Computed values

| compound | symmetry | case | method | calculated band gap [eV] | observed |
|---|---|---|---|---|---|
| Fe$_{4}$Co$_{5}$Pt | No. 65 | - | LDA | 0.00 | - |
| MgCdZnSe3 | P3m1 | - | MS2 | 1.41 | - |
| ordered WS$_{1.5}$Te$_{0.5}$ | - | sheet | HSE | 2.05 | - |
| wurtzite AlN | P63mc | on the lattice of GaN | LDA | 3.57 | unstrained AlN (P63mc): band gap 6.0 eV (direct) |
| WTe$_{2}$ | No. 160 | - | MS2 | 0.97 | WTe2 (1T' monolayer, Pmn21): band gap 0.06 eV (monolayer, film, ARPES) |
| BiScSe2Te | R3m | - | LAK | 1.07 | - |
| Ru$_{3}$O$_{4}$ | No. 141 | keeping the Fe$_{3}$O$_{4}$ lattice | GGA-PBEsol | 0.00 | - |
| ordered WS$_{1.5}$Se$_{0.5}$ | No. 187 | P$\bar{6}$m2 ordering, 20% unlike pairs | r²SCAN | 0.51 | - |
| Ga6P3AsSb2 | Pm | - | r²SCAN+rVV10 | 0.28 | - |
| CdMn$_{2}$O$_{4}$ | No. 70 | - | WC | 0.82 | - |
| ordered Ge$_{0.5}$Si$_{0.5}$O$_{2}$ | No. 164 | - | PBEsol+U | 3.43 | - |
| monoclinic YNbO$_{4}$ | - | - | HSE06@PBE | 5.57 | optical gap 4.4 eV (at an unstated temperature, from Tauc plots of transmittance, on a single crystal) |